Calculated properties

La2Mg3Sn4 (Cmce) by DFT-r2SCAN → ΔE<sub>f</sub> -0.57 eV atom⁻¹
sodium hexafluoroantimonate (Fm-3m, cubic) by r2SCAN+rVV10 → ΔE<sub>f</sub> -2.74 eV atom⁻¹; vs experiment: formation enthalpy -2060 kJ/mol (298 K)
Cu<sub>32</sub>N (Pm-3m, cubic), spin-restricted by DFT-r2SCAN → ΔE<sub>f</sub> 0.06 eV atom⁻¹
GeMnO<sub>6</sub>Zn<sub>2</sub> (R3, rhombohedral) by r2SCAN+U → ΔE<sub>f</sub> -1.83 eV atom⁻¹
perovskite sodium magnesium fluoride (Pnma, orthorhombic) by DFT-r2SCAN → ΔE<sub>f</sub> -3.51 eV atom⁻¹; vs experiment: formation enthalpy -1716 kJ/mol, or -3.557 eV/atom (298 K)
Ag<sub>2</sub>CdSeSiTe<sub>3</sub> (P1, triclinic) by DFT-r2SCAN → ΔE<sub>f</sub> -0.28 eV atom⁻¹
NbP<sub>3</sub>Ti<sub>3</sub> (Pm-3m, cubic) by DFT-r2SCAN → ΔE<sub>f</sub> -0.72 eV atom⁻¹
CaNb<sub>8</sub>O<sub>14</sub> (Pbam, orthorhombic) by DFT-r2SCAN → ΔE<sub>f</sub> -2.74 eV atom⁻¹
GeS<sub>2</sub>Tl (Pnma, orthorhombic) by DFT-r2SCAN → ΔE<sub>f</sub> -0.47 eV atom⁻¹
Fe5Si3 (P63/mcm) by DFT-r2SCAN → ΔE<sub>f</sub> -0.24 eV atom⁻¹; vs experiment: formation enthalpy -245 kJ/mol (298 K)
β-Zn2P2O7 (C2/m) by DFT-HSE06 → ΔE<sub>f</sub> -2.10 eV atom⁻¹; vs experiment: Zn2P2O7 (C2/c): formation enthalpy -600 kcal/mol (single crystal, 298.15 K)
Ba<sub>2</sub>C<sub>6</sub>CaN<sub>6</sub>O<sub>6</sub> (R-3, rhombohedral) by DFT-r2SCAN → ΔE<sub>f</sub> -1.38 eV atom⁻¹